Calculated properties

Compound & Symmetry & Method & Remark & Result & experimental value \\
\hline
InAl2Ga2Sb5 & Cc & PBEsol & - & hole mass (harmonic mean over directions) 0.079 m_e; energy relative to the Imm2 order -0.656 meV/atom & - \\
phenanthrene (C$_{14}$H$_{10}$) & - & LDA & - & calculated band gap 2.8 eV & - \\
BaS$_{6}$ & C2/c & PBEsol & - & mean electron mass 1.01 m_e & - \\
FeSi-type RuSi & - & r2SCAN & - & calculated smallest direct gap 0.415 eV & band gap = 0.26 eV (electrical transport) \\
Cl$_{5}$CuFr$_{2}$ & P4/mmm & MS2 & doubtful: the average over energy may be far from the value at the Fermi level itself, and can even change the other way & density of states within about 0.2 eV of the Fermi level 0.341 states/eV per atom & - \\
TeZn & I4/m & DD-RSH-CAM & - & calculated band gap 2.4 eV & TeZn (sphalerite, F-43m): band gap = 2.25 eV (at Γ) \\
GeSTe$_{4}$Zn$_{4}$ & I4mm & HSE06 & - & calculated band gap 0.0 eV & - \\
EuCu4P3 & P4/mmm & LDA+U & - & net moment 0.9 μB/atom & - \\
AuFe$_{2}$Ni$_{4}$Pd & P4/mmm & PBEsol & - & shear modulus (Hill average) 90.44 GPa; Young's modulus (Hill average) 237.0 GPa; elastic constant C11 290.0 GPa; elastic constant C12 155.9 GPa; elastic constant C13 175.4 GPa; elastic constant C33 279.6 GPa & - \\
ordered TiRhSb$_{0.75}$As$_{0.25}$ & P$\bar{4}$3m & HSE06 & - & calculated smallest direct gap 1.553 eV; median energy of the optical transitions 4.133 eV & - \\
B$_{4}$Nb$_{3}$ & Immm & optB86b-vdW & - & density of states within about 0.2 eV of the Fermi level 0.300 states/eV per atom & - \\
CsScZnF6 & P312 & PBEsol & - & volume 18 Å³/atom & - \\